Simulation summary

Compound & Symmetry & Case & Functional & Remark & Calculated E$_{gap}$ [eV] & measured \\
\hline
NaBiS$_{2}$ (sodium bismuth sulfide) & #43 & - & DFT (r2SCAN) & - & 1.48 & NaBiS2 (alloy, Fm-3m): band gap = 1.4 eV (nanostructure, optical absorption) \\
BiTeCl & P63mc & - & r2SCAN+D3(BJ) & - & 1.48 & band gap = 0.77 eV (an absorption edge that doping may raise slightly, at 5 K, by infrared transmission, on thin flakes) \\
ordered Mg$_{0.5}$Zn$_{0.5}$O & #160 & (11$\bar{2}$0) facet, thickness t = 4.9 Å & HSE06@PBE & - & 3.77 & Mg0.5Zn0.5O (alloy): band gap = 4.5 eV (film) \\
Tl$_{4}$V$_{2}$O$_{7}$ (thallium pyrovanadate) & #164 & (10$\bar{1}$0) facet, thickness t = 15.8 Å & DFT-PBE & - & 2.71 & - \\
TlPbBr$_{3}$ & #62 & - & DFT-PBE & - & 2.72 & - \\
Cd$_{2}$ZnSTe$_{2}$ & #44 & - & DFT (LDA) & - & 0.50 & - \\
ZrSSe & #156 & - & DFT (LDA) & - & 0.31 & ZrSSe (alloy, P-3m1): band gap = 1.32 eV (optical absorption) \\
VMnP & #129 & (100) facet, thickness t = 3.5 Å & DFT-PBE & - & 0.00 & - \\
ordered Ga$_{0.5}$Al$_{0.5}$Sb & #8 & (010) facet, thickness t = 4.4 Å & HSE06@PBE & - & 1.70 & - \\
GeSi3 & C2 & (100) surface, 10.1 Å film, hydrogen-capped & DFT-PBEsol & - & 0.33 & - \\
ordered Zn$_{0.5}$Cd$_{0.5}$SnO$_{3}$ & #146 & - & DFT-PBEsol & - & 1.27 & - \\
RuCoNi$_{2}$PtAl$_{5}$ & #38 & - & DFT-PBE & - & 0.00 & - \\
Ti2NbVO8 & Cmm2 & - & DFT (r2SCAN) & - & 0.00 & - \\
ordered Hg$_{0.6}$Zn$_{0.2}$Cd$_{0.2}$Se$_{0.2}$Te$_{0.8}$ & #8 & - & DFT (r2SCAN) & doubtful: the gap is so narrow that the bands may be crossed or inverted & 0.09 & - \\
Zn$_{2}$CdO$_{3}$ & #36 & (100) facet, thickness t = 15.4 Å & r2SCAN+D4 & - & 1.03 & - \\
GeC (germanium carbide) & #187 & - & revPBE & - & 0.66 & - \\
cubic LaAlO3 & Pm-3m & - & DFT-PBEsol & - & 3.36 & LaAlO3 (amorphous): band gap = 5.6 eV \\
BaSrZrTiO6 & Pmmm & - & r2SCAN0 & - & 4.93 & - \\
ordered MgSn$_{0.5}$Si$_{0.5}$N$_{2}$ & #4 & - & HSE06@PBE & - & 3.59 & - \\
ordered TaAs$_{0.5}$P$_{0.5}$ & #44 & (010) facet, thickness t = 5.0 Å & optB88-vdW & - & 0.00 & - \\
NiRu & #123 & (110) facet, thickness t = 5.4 Å & RPBE & - & 0.00 & - \\
GeSb$_{2}$Te$_{4}$ (GST124) & #160 & - & rev-vdW-DF2 & - & 0.23 & - \\
Mo (molybdenum) & - & (110) facet, thickness t = 11.1 Å & DFT (r2SCAN) & - & 0.00 & bulk Mo (Im-3m): band gap = 0 eV (a metal, no gap) \\
CoNiGeSi & #11 & (010) facet, thickness t = 9.8 Å & DFT (LDA) & - & 0.00 & - \\
γ-InSe & R3m & sheet, 1 layer & HSE06@PBE & - & 2.32 & InSe (gamma, layered, R3m): optical gap = 1.69 eV (few layers, 3 layers, 300 K, photoluminescence) \\
Hf2ZrTiO8 & P1 & - & HSE03 & - & 4.55 & - \\
ordered Na$_{0.5}$Li$_{0.5}$NbO$_{3}$ & #146 & - & PBE0@PBE & - & 5.76 & - \\
ordered In$_{0.5}$Ga$_{0.5}$AlO$_{3}$ & #8 & - & HSE06@PBE & - & 4.59 & - \\
ordered Hf$_{0.5}$Ti$_{0.5}$O$_{2}$ & #31 & (100) facet, thickness t = 3.9 Å & DFT-PBE & - & 4.27 & Hf0.5Ti0.5O2 (orthorhombic, Pbcn): optical gap = 3.42 eV (film, annealed, indirect allowed transition, XPS Hf:Ti 0.38:0.62, optical absorption) \\
hexagonal lanthanum oxysulfide & - & (11$\bar{2}$0) facet, thickness t = 8.0 Å & HSE06@PBE & - & 3.77 & - \\
AlCl3 & C2/m & - & PBE0@PBE & - & 7.36 & - \\
ordered TiSn$_{0.5}$Ge$_{0.5}$O$_{4}$ & #2 & - & DFT-PBE & - & 1.65 & - \\